First-principles data

GGA-PBEsol run on tetragonal CsPbBr2I (space group P4/mmm), +0.8% uniaxial strain along [110] finished: mean atomic volume = 43.6 Å³ per atom
SevenNet-0 (machine-learned potential) run on cubic intermetallic KTl2Bi (space group Fm-3m) finished: mean atomic volume = 34.1 Å³ per atom
PET-OMAD-S+D3(BJ) (machine-learned potential) run on trigonal ordered GaTe0.25Se0.75 (space group P3m1), +0.75% uniaxial strain along [1-100] finished: mean atomic volume = 24.2 Å³ per atom
rev-vdW-DF2 run on trigonal MgGa2H8 (magnesium gallium hydride) (space group P-3m1) finished: mean atomic volume = 12.5 Å³ per atom
GGA-PBE run on LaLuO3 (space group P3m1) finished: mean atomic volume = 14.7 Å³ per atom
r²SCAN run on monoclinic TiTaNbC3 (titanium tantalum niobium carbide) (space group Pm) finished: mean atomic volume = 10.9 Å³ per atom
rSCAN run on rhombohedral magnesium silicon nitride (space group R3m), -3% biaxial strain in the (0001) plane finished: mean atomic volume = 10.2 Å³ per atom
MS2 run on tetragonal Al3As2Sb (space group I-4m2) finished: mean atomic volume = 25.0 Å³ per atom
GGA-PBE run on tetragonal intermetallic Pt2CuAl (space group P4/mmm) finished: mean atomic volume = 14.1 Å³ per atom
GGA-PBE run on GaP (space group P63/mmc) finished: mean atomic volume = 17.4 Å³ per atom [expt.: GaP (F-43m): volume 20.24 Å³/atom (diffraction)]
MACE-MPA-0 (machine-learned potential) run on Ni4GeSi3 (space group P21), at 8 GPa finished: mean atomic volume = 11.9 Å³ per atom
PET-OMAD-S (machine-learned potential) run on ScGaN2 (space group Imma) finished: mean atomic volume = 10.4 Å³ per atom
optB88-vdW run on monoclinic WTeMo2O12 (space group Cm), -0.5% biaxial strain in the (001) plane finished: mean atomic volume = 14.3 Å³ per atom
LDA run on Cd4HgSe5 (space group I-4m2), +1% biaxial strain in the (100) plane finished: mean atomic volume = 28.2 Å³ per atom
r²SCAN run on rhombohedral ordered Ga0.5Al0.5N (space group R-3m) finished: mean atomic volume = 8.8 Å³ per atom
GGA-PBE run on monoclinic yttrium orthoaluminate (space group C2/m) finished: mean atomic volume = 11.3 Å³ per atom [expt.: YAlO3 (P63/mmc): volume 12.34 Å³/atom (diffraction)]
GGA-PBE run on trigonal Ga8N5P3 (space group P3m1) finished: mean atomic volume = 14.9 Å³ per atom
PET-OMAD-S (machine-learned potential) run on wurtzite boron phosphide finished: mean atomic volume = 11.6 Å³ per atom [expt.: BP (F-43m): volume 11.68 Å³/atom (diffraction)]
GGA-PBEsol run on hexagonal gallium nitride (space group P-6m2) finished: mean atomic volume = 10.0 Å³ per atom [expt.: GaN (P63mc): volume 11.52 Å³/atom (diffraction)]
SevenNet-l3i5 (machine-learned potential) run on rhombohedral ordered Na0.8Li0.2F (space group R-3m) finished: mean atomic volume = 12.0 Å³ per atom
r²SCAN run on breithauptite (NiSb) (space group P63/mmc) finished: mean atomic volume = 17.1 Å³ per atom [expt.: volume 17.28 Å³/atom (diffraction)]
LDA run on NaAgSe (space group P4/nmm), -1.5% biaxial strain in the (001) plane finished: mean atomic volume = 19.8 Å³ per atom
SevenNet-0+D3(BJ) (machine-learned potential) run on trigonal ordered InTe0.125S0.375Se0.5 (space group P3m1), +1% uniaxial strain along [1-100] finished: mean atomic volume = 29.0 Å³ per atom
GGA-PBEsol run on Fe2CoPd3Ni2 (space group Amm2) finished: mean atomic volume = 12.4 Å³ per atom